Calculated properties

* GaTeCl (space group P21/m): HSE06+D3 calculated smallest direct gap 2.175 eV
* ordered Hf0.5Zr0.5Cu (space group P4mm): MACE-MPA-0 (machine-learned potential) elastic constant C44 62.47 GPa, polycrystalline Poisson's ratio ν (Hill average) 0.323, polycrystalline P-wave velocity 4.421 km/s, isotropic aggregate V_S 2.263 km/s, Debye temperature derived from elastic moduli 292.7 K
* NiPdAg2O4 (space group P2/m), (001) biaxial strain, ε = +1%: r2SCAN+rVV10 strain energy 1.382 meV/atom, mean in-plane normal stress in the tension-positive convention 1.788 GPa
* ordered Ca2Sb0.5As0.5 (space group P4/mmm): DFT-r2SCAN formation energy -1.02 eV/atom
* Ca2Co2O5 (space group Ima2): DFT-r2SCAN (remark: not the ground state) ρ_calc 4.352 g/cm³, ⟨d_NN⟩ 1.954 angstrom, a-axis length 14.84 angstrom, cell parameter along the b axis 5.462 angstrom, c lattice constant 5.236 angstrom, mean Co–neighbor distance (4 nearest neighbors) 1.884 angstrom; vs experiment: Ca2Co2O5 (Ima2): a = 14.88 Å (film, 130 nm, X-ray diffraction, on the paper's own axes)
* NiSn (space group Cmcm): optB88-vdW density of states N(E) averaged over approximately E_F ± 0.2 eV 0.474 states/eV per atom, mean Fermi speed 6.392 10⁵ m/s
* MgTiIrGa (space group F-43m), +2% axial strain in the [111] direction: DFT (LDA) calculated bandgap energy 0.89 eV
* Zr3CuAu2Ga3Sn3 (space group P-1): DFT-HSE06 V/N 18.8 Å³/atom
* In2B2AsBi3 (space group C2): DFT-PBEsol K_0 59 GPa
* Mg6Cu2AuBi3 (space group Immm): BEEF-vdW V/N 23.0 Å³/atom
* TaF4 (tantalum tetrafluoride) (space group I4/mmm), (001) biaxial strain, ε = -2%: DFT (LDA) density of states N(E) averaged over approximately E_F ± 0.2 eV 0.518 states/eV per atom, strain energy 14.94 meV/atom, mean in-plane normal stress in the tension-positive convention -9.456 GPa
* MgFePt2 (space group P4/mmm): r2SCAN+rVV10 V/N 14.5 Å³/atom
* BaZrCo2 (space group P4/mmm): DFT-HSE06 (remark: without LO-TO splitting) highest phonon wavenumber at q = 0 (without LO–TO splitting) 187 cm^-1
* Cd4Cl3FAt4 (space group I-42m): r2SCAN+D3(BJ) formation energy -1.00 eV/atom
* GaAl3N2As2 (space group P3m1): DFT (LDA) (remark: doubtful: it includes the strain energy of another functional's geometry) formation energy -0.46 eV/atom
* TiSnPtSe6 (space group P312), external pressure of 1.5 GPa: r2SCAN0 calculated smallest direct gap 1.776 eV
* TiHfCAs (space group P63mc): r2SCAN-L formation energy -1.00 eV/atom
* Ta4CoSi (space group I422): r2SCAN+rVV10 density of states N(E) averaged over approximately E_F ± 0.2 eV 0.847 states/eV per atom
* YScTi (space group I4mm): DFT-PBEsol (remark: without LO-TO splitting) highest phonon wavenumber at q = 0 (without LO–TO splitting) 217 cm^-1
* ZrAuZn (space group P63/mmc): PET-OMat-S (machine-learned potential) formation energy -0.52 eV/atom
* BaTiO3 (barium titanium oxide) (space group R-3), lattice fixed to that of BaZrO3: r2SCAN+D3(BJ)-ATM min. optical phonon freq. at Γ (imag. as negative) 70.67 cm^-1, mean electronic dielectric constant ε_∞ 4.268, long-wavelength index of refraction (isotropic average) 2.066, birefringence (n_e − n_o) -0.245; vs experiment: unstrained BaTiO3 (P4mm): size of the birefringence 0.07 (single crystal); unstrained BaTiO3 (perovskite, P4mm): refractive index 2.4; unstrained BaTiO3 (tetragonal perovskite, P4mm): electronic permittivity 5.3 (single crystal, ellipsometry)
* BSi2As (space group I-42d): M11-L calculated bandgap energy 0.78 eV
* PdAuCuIn (space group P-1): DFT-PBEsol density of states N(E) averaged over approximately E_F ± 0.4 eV 0.340 states/eV per atom
* ordered Sn0.25Ge0.75 (space group Pmn21): AM05 density of states N(E) averaged over approximately E_F ± 0.4 eV 0.082 states/eV per atom
* BaSr2Zn3O6 (space group C2), at 6 GPa: BEEF-vdW V/N 15.6 Å³/atom
* IrPt (space group P4/mmm): DFT-HSE06 density of states N(E) averaged over approximately E_F ± 0.2 eV 1.046 states/eV per atom
* NaAgLiSb (space group P63mc), (0001) in-plane biaxial strain of +1%, no out-of-plane cell relaxation: DFT-PBEsol min. optical phonon freq. at Γ (imag. as negative) 35.95 cm^-1
* WAl (space group Cmcm): DFT-PBEsol density of states N(E) averaged over approximately E_F ± 0.2 eV 0.607 states/eV per atom, mean Fermi speed 3.959 10⁵ m/s
* MnIrCoGe (space group F-43m): DFT-HSE06 K_0 181 GPa
* Hf2TaV3C4 (space group C2): DFT-PBEsol (remark: doubtful: it relaxed to a cell whose proportions differ from the given one's by over 8%) polycrystalline P-wave velocity 6.437 km/s, isotropic aggregate V_S 3.843 km/s, Debye temperature derived from elastic moduli 549.0 K
* Nb4WCN4 (space group P-6m2): rev-vdW-DF2 V/N 10.9 Å³/atom
* Nb2PtAl3 (space group Cmmm): DFT-HSE06 K_0 169 GPa